DFT results

Measurements on KCrS2 (R-3m) find an ordered moment of 3.04 μB (for Cr, powder neutron diffraction). At the r2SCAN meta-GGA level, O3-potassium chromium disulfide (remark: the magnetic order is undecided) shows a maximum local magnetic moment of 2.85 μ_B, a magnetic polarization J of 0.43 T and an energy of the lowest non-ferromagnetic order relative to the ferromagnetic state of 0.0 meV per magnetic atom.

According to r2SCAN+rVV10, Cs₂Be₂O(P₂O₇) (C2/m) has a net magnetic moment μ of 0.00 μB per atom.

At the GGA-PBEsol level, YHf2SbO8 (P1) shows a density of 7.99 g/cc.

At the r2SCAN meta-GGA level, U2NiP (Pnma) shows a maximum local magnetic moment of 2.22 μ_B, a magnetic polarization J of 0.00 T, an absolute spin polarisation at the Fermi level of 0.0 % and an energy of the lowest non-ferromagnetic order relative to the ferromagnetic state of -35 meV per magnetic atom.

In the lab, SrSO4 (Pnma) shows a volume of 12.79 Å³/atom (diffraction). At the HSE06 hybrid DFT level, SrSO4 (Cmcm) shows a volume of 14.7 A^3/atom.

At the r2SCAN+U level, Rb3VF6 (R-3m) shows a formation energy of -3.14 eV atom⁻¹.

According to GGA-PBE, MgNiGa2 (Cmcm) has a net magnetic moment μ of 0.00 μB per atom.

According to r2SCAN meta-GGA, NaAg₂CuF₆ (Fm-3m) has a maximum local magnetic moment of 1.23 μ_B, a magnetic polarization J of 0.00 T and an energy of the lowest non-ferromagnetic order relative to the ferromagnetic state of -2 meV per magnetic atom.

At the TASK level, Cs₂LiAsO₄ (I-4) shows a calculated difference between the minimum direct gap and the fundamental gap with the TASK functional of 0.00 eV.

At the r2SCAN meta-GGA level, RbCaPd4Tl2 (P2/m) shows a formation energy of -0.31 eV atom⁻¹.

According to r2SCAN meta-GGA, LiN (Immm) has a volume of 8.6 A^3/atom.

According to r2SCAN+rVV10, NaMn4AsSe3 (P4mm) has a volume of 26.2 A^3/atom.

When BaCl2Ba(OH)2(H2O)4 (phase not stated) is measured, the formation enthalpy is -3037.6 kJ/mol (298 K). According to r2SCAN+rVV10, Ba(OH)Cl·2H2O (Amm2) has a formation energy of -1.59 eV atom⁻¹.

At the r2SCAN+rVV10 level, LiSiBO₄ (I-4) shows a density of 2.80 g/cc and an E_coh per atom of 6.26 eV atom⁻¹.

At the r2SCAN meta-GGA level, KLaTcO₄ (Cmcm) shows a volume of 14.0 A^3/atom.

At the r2SCAN+rVV10 level, Tl₂Cu₂HfSe₄ (C2/m) shows a volume of 22.7 A^3/atom.

According to r2SCAN+rVV10, Ba₂BeBiN (P2₁/m) (non-spin-polarized) has a formation energy of -0.99 eV atom⁻¹.

According to r2SCAN+rVV10, LaNdGeS (I-4m2) (remark: 4f moments left out) has a net magnetic moment μ of 0.00 μB per atom.

At the HSE06 hybrid DFT level, Mo₃S₇I₄ (R3) shows a calculated electronic band gap of 2.18 eV.

According to r2SCAN meta-GGA, Ga4Se3S (P3m1) has a density of 4.57 g/cc, a ΔE vs. competing phases of 8 meV atom⁻¹ and an E_coh per atom of 3.44 eV atom⁻¹.

In the lab, CdGa2S4 (I-4) shows a density of 4.03 g/cm³ (defect chalcopyrite). At the r2SCAN+rVV10 level, defect chalcopyrite cadmium gallium sulfide shows a density of 4.03 g/cc, a ΔE vs. competing phases of -30 meV atom⁻¹ and an E_coh per atom of 3.66 eV atom⁻¹.

At the r2SCAN meta-GGA level, LiMnPtGe (F-43m) shows a density of 9.65 g/cc, an E_coh per atom of 4.17 eV atom⁻¹ and a Fermi-level density of states of 0.211 per eV per atom.

At the r2SCAN meta-GGA level, LaMnCuGa₂ (I-4m2) shows a maximum local magnetic moment of 3.82 μ_B, a magnetic polarization J of 0.00 T, an absolute spin polarisation at the Fermi level of 0.0 % and an energy of the lowest non-ferromagnetic order relative to the ferromagnetic state of -10.6 meV per magnetic atom.

Measurements on SrTiN2 (P4/nmm) find a band gap of 1.63 eV (polycrystal, optical absorption edge). At the G0W0 from r2SCAN level, SrTiN₂ (P4/nmm) shows a minimum direct G0W0 band gap (r2SCAN starting point) of 2.08 eV and a smallest vertical gap minus band gap by single-shot GW on r2SCAN orbitals of 0.02 eV.